{"compound": "tetragonal BTO", "space_group": "P4mm", "method": "GW (G0W0@LDA)", "calculated band gap [eV]": 3.40, "expt.": "band gap 3.3 eV (tetragonal)"}
{"compound": "Li2H2PCl", "space_group": "Amm2", "method": "PBE+D3", "calculated band gap [eV]": 0.00}
{"compound": "rutile SnO2", "space_group": "P42/mnm", "system": "-1.6% biaxial strain in the (001) plane", "method": "HSE06@PBE", "calculated band gap [eV]": 2.89, "expt.": "unstrained SnO2 (rutile, P42/mnm): band gap 3.59 eV (direct forbidden)"}
{"compound": "NbZrSr2O6", "space_group": "P4/mmm", "system": "at a pressure of 2 GPa", "method": "LDA", "calculated band gap [eV]": 0.00}
{"compound": "NiPtGe2", "space_group": "Pmn21", "system": "(001) plane strained biaxially by +1%", "method": "r2SCAN", "calculated band gap [eV]": 0.00}
{"compound": "BaFCl", "space_group": "P4/nmm", "system": "+2.25% biaxial strain in the (001) plane, other dimensions held", "method": "HSE06@PBE", "calculated band gap [eV]": 6.92}
{"compound": "BaSrFeBiO6", "space_group": "F-43m", "method": "HSE06", "remark": "not the ground state", "calculated band gap [eV]": 0.00}
{"compound": "GaSc3N4", "space_group": "P4/mmm", "system": "+1.2% shear, axes [100] and [001]", "method": "PBE0", "calculated band gap [eV]": 1.95}
{"compound": "antifluorite beryllium carbide", "system": "(110) plane strained biaxially by +2.4%", "method": "PBEsol", "calculated band gap [eV]": 0.90}
{"compound": "BeSO4", "space_group": "I-4", "method": "B3LYP", "calculated band gap [eV]": 9.27}
{"compound": "Ni2PAs", "space_group": "P-6m2", "system": "(0001) plane strained biaxially by +2%", "method": "r2SCAN", "calculated band gap [eV]": 0.00}
{"compound": "NbAlC2", "space_group": "P63mc", "method": "PBEsol+SOC", "calculated band gap [eV]": 0.18}
{"compound": "Sn2AgCu5", "space_group": "Pmm2", "method": "PBEsol", "calculated band gap [eV]": 0.00}
{"compound": "Al4Se3S", "space_group": "P3m1", "method": "PBE+D3(BJ)", "calculated band gap [eV]": 1.15}
{"compound": "LaYO3", "space_group": "C2/m", "system": "-3% biaxial strain in the (001) plane, other dimensions held", "method": "mBJ", "calculated band gap [eV]": 4.89}
{"compound": "BiSrO2I", "space_group": "Cmcm", "system": "uniaxial [100] strain of -1%", "method": "HSE06@PBE", "calculated band gap [eV]": 3.81}
{"compound": "ideal beta-cristobalite germania", "method": "PBE+SOC", "calculated band gap [eV]": 2.54, "expt.": "GeO2 (amorphous): optical gap 5.6 eV (absorption edge, fused glass)"}
{"compound": "D022 vanadium trialuminide", "method": "RPBE", "calculated band gap [eV]": 0.00}
{"compound": "SnPbSr2F8", "space_group": "P4mm", "system": "in the unit cell of Ba2PbSnF8", "method": "HSE06@PBE", "calculated band gap [eV]": 4.62}
{"compound": "HfGeSi2O8", "space_group": "Pm", "method": "mBJ", "calculated band gap [eV]": 3.69}
{"compound": "GeSi3O8", "space_group": "R3m", "method": "AM05", "calculated band gap [eV]": 4.61}
{"compound": "rhombohedral AlBiO3", "space_group": "R3c", "method": "HSE06@PBE", "calculated band gap [eV]": 4.26}
{"compound": "FeMnP2O6", "space_group": "Cm", "method": "PBE", "calculated band gap [eV]": 0.00}
{"compound": "sulphur (S)", "space_group": "P3221", "method": "GW (G0W0@PBE)", "calculated band gap [eV]": 3.28, "expt.": "S (Fddd): band gap 2.6 eV (300 K)"}
{"compound": "Gd2AsO2", "space_group": "I4/mmm", "method": "PBEsol", "calculated band gap [eV]": 0.00}
{"compound": "Cu2GaAlO4", "space_group": "P-3m1", "method": "LDA", "calculated band gap [eV]": 1.28, "expt.": "CuAl0.5Ga0.5O2 (alloy, R-3m): band gap 2.84 eV (optical absorption)"}
{"compound": "BiIn2Al2As2Sb", "space_group": "Pmm2", "method": "WC", "calculated band gap [eV]": 0.00}
{"compound": "GaCaLiAs2", "space_group": "P3m1", "system": "(0001) plane strained biaxially by -3.6%", "method": "PBE", "calculated band gap [eV]": 0.00}
{"compound": "ZrGe3O8", "space_group": "Pmmm", "method": "HSE06", "calculated band gap [eV]": 2.63}
{"compound": "BiSbTe3", "space_group": "R3m", "method": "PBEsol", "calculated band gap [eV]": 0.00}
{"compound": "SnGeS2", "space_group": "Pmc21", "method": "HSE06@PBE", "calculated band gap [eV]": 1.30}
{"compound": "PbHfBa2O6", "space_group": "P4/mmm", "system": "uniaxial [001] strain of +2.4%", "method": "HSE06", "calculated band gap [eV]": 1.29}